{"compound": "monoclinic tetrathiafulvalene (C6H4S4)", "system": "+0.5% biaxial strain in the (001) plane", "method": "PET-OMAD-S+D3(BJ) (machine-learned potential)", "E_strained − E_unstrained [meV atom⁻¹]": 0.055, "direction-averaged in-plane stress σip (positive for tension) [GPa]": 0.140}
{"compound": "Sr3SnS", "space_group": "Pm-3m", "method": "MS2", "formation energy from the elements [eV/atom]": -1.16}
{"compound": "neptunium (Np)", "space_group": "No. 129", "method": "LDA", "remark": "doubtful", "mean carrier speed at the Fermi energy [10⁵ m/s]": 2.086}
{"compound": "antimony trioxide (Sb2O3)", "space_group": "No. 186", "method": "vdW-DF", "calculated minimum direct band gap [eV]": 1.188, "experimental value": "Sb2O3 (Pccn): band gap 3.32 eV (powder, UV-Vis diffuse reflectance)"}
{"compound": "FeCoNi5", "space_group": "No. 160", "method": "PET-OMat-S (machine-learned potential)", "remark": "without LO-TO splitting", "highest-frequency Γ mode without LO–TO splitting [cm⁻¹]": 296}
{"compound": "YOs2GeP", "space_group": "No. 107", "method": "HSE06", "calculated band gap [eV]": 0.00}
{"compound": "GeH3F2NOS", "space_group": "No. 2", "system": "at 0.5 GPa", "method": "r2SCAN+D3(BJ)-ATM", "V/N [Å³/atom]": 13.0}
{"compound": "Zr2ZnN", "space_group": "No. 63", "method": "MACE-MPA-0 (machine-learned potential)", "lowest zone-center optical phonon frequency (negative if imaginary) [cm⁻¹]": 83.89}
{"compound": "CdGa4P4Se", "space_group": "No. 160", "method": "PBEsol", "mh* (harmonic average over directions) [m_e]": 0.225}
{"compound": "Sc4Pt3Zn", "space_group": "No. 123", "system": "+1.6% biaxial strain in the (001) plane", "method": "PBEsol", "V/N [Å³/atom]": 17.7}
{"compound": "TaMoCo6", "space_group": "No. 107", "method": "r²SCAN", "DOS within ~0.2 eV of EF [states/eV per atom]": 0.894}
{"compound": "Cs3NaO8", "space_group": "No. 12", "method": "LDA", "remark": "doubtful: it includes the strain energy of another functional's geometry", "formation energy from the elements [eV/atom]": -1.18}
{"compound": "Sc3MoCo4", "space_group": "No. 123", "method": "PBEsol+DMFT", "remark": "doubtful: the result may owe much to the strain of another method's geometry", "largest persistent d-electron local moment in the paramagnet [Bohr magnetons]": 0.791, "ratio of the quasiparticle effective mass to the band mass": 2.037}
{"compound": "Mo3Cr5", "space_group": "P4/mmm", "method": "LAK", "remark": "doubtful: it includes the strain energy of another functional's geometry", "formation energy from the elements [eV/atom]": 0.46}
{"compound": "Ag2AuAl", "space_group": "P4/mmm", "method": "r²SCAN", "formation energy from the elements [eV/atom]": -0.06}
{"compound": "Mg2RuFeO6", "space_group": "No. 146", "system": "R3 order with 23% unlike pairs", "method": "PBEsol", "remark": "doubtful", "total magnetic moment per atom [Bohr magnetons per atom]": 0.20}
{"compound": "δ-tantalum nitride", "system": "at 2.5 GPa", "method": "r²SCAN", "lattice constant a [angstrom]": 4.386, "crystal density [g/cc]": 15.35, "mean NN distance [angstrom]": 2.193, "shortest N nearest-neighbour distance [angstrom]": 2.193, "distance from N to its farthest first-shell neighbor [angstrom]": 2.193, "ΔV/V0 [%]": -0.699, "experimental value": "TaN (δ, fcc, Fm-3m) at ambient pressure: a = 4.336 Å, density 15.6 g/cm³"}
{"compound": "MoCo2Pt", "space_group": "No. 139", "system": "at 5 GPa", "method": "EAM (force field)", "remark": "doubtful", "V/N [Å³/atom]": 12.8}
{"compound": "CsTiSe2", "space_group": "No. 15", "method": "B3LYP", "total magnetic moment per atom [Bohr magnetons per atom]": 0.25}
{"compound": "Cs5AuO2Te", "space_group": "No. 123", "system": "-0.75% uniaxial strain along [001]", "method": "r²SCAN", "median photon energy of the optical transitions [eV]": 6.081, "E_strained − E_unstrained [meV atom⁻¹]": 0.290, "uniaxial normal stress (compression negative) [GPa]": -0.280}
{"compound": "VW3O8", "space_group": "No. 71", "system": "-3.6% uniaxial strain along [001]", "method": "PBEsol", "total magnetic moment per atom [Bohr magnetons per atom]": 0.06}
{"compound": "C7H8N4S", "space_group": "P21", "system": "at 2 GPa", "method": "rVV10", "electron band mass [m_e]": 5.46}
{"compound": "Sc8ZrN6", "space_group": "No. 148", "method": "r²SCAN", "formation energy from the elements [eV/atom]": -1.76}
{"compound": "In3As2Sb", "space_group": "No. 164", "system": "+2.4% uniaxial strain along [0001]", "method": "WC", "DOS within ~0.2 eV of EF [states/eV per atom]": 0.487}
{"compound": "LaAg2O4", "space_group": "No. 88", "method": "PBEsol", "formation energy from the elements [eV/atom]": -1.42}
{"compound": "CoNiAgCu", "space_group": "No. 25", "method": "HSE06", "total magnetic moment per atom [Bohr magnetons per atom]": 0.69}
{"compound": "Pt4Cu2InGa", "space_group": "No. 139", "method": "OFR2", "reflectance (589 nm) [%]": 57.96, "RI at 589 nm": 2.890, "extinction coefficient k at 589 nm": 3.516, "RI at 193 nm": 1.802, "extinction coefficient k at 193 nm": 1.982}
{"compound": "CoPt6Sn", "space_group": "P4/mmm", "method": "PET-OMat-S (machine-learned potential)", "lowest zone-center optical phonon frequency (negative if imaginary) [cm⁻¹]": 61.99}
{"compound": "cubic hafnium(IV) nitride", "space_group": "No. 220", "system": "+2.4% uniaxial strain along [111]", "method": "PET-OMat-S (machine-learned potential)", "V/N [Å³/atom]": 10.9, "experimental value": "unstrained Hf3N4 (I-43d): volume 10.75 Å³/atom (diffraction)"}
{"compound": "La2AgGa", "space_group": "Fm-3m", "method": "HSE06", "elastic modulus C44 [GPa]": 28.13, "Poisson's ratio (Hill)": 0.308, "aggregate compressional wave velocity VP [km s⁻¹]": 3.505, "polycrystalline shear wave velocity [km s⁻¹]": 1.847, "Debye characteristic temperature from elastic data [K]": 202.6}
{"compound": "Ti2Pt2In", "space_group": "No. 127", "method": "r²SCAN", "crystal density [g/cc]": 11.66, "mean NN distance [angstrom]": 2.690, "lattice constant a [angstrom]": 7.435, "c [angstrom]": 3.095, "average distance from the Pt site to its 11 nearest neighbors [angstrom]": 2.807}
{"compound": "Ti3Sn", "space_group": "No. 221", "system": "on the lattice of Sc3Sn", "method": "TM", "total magnetic moment per atom [Bohr magnetons per atom]": 0.44}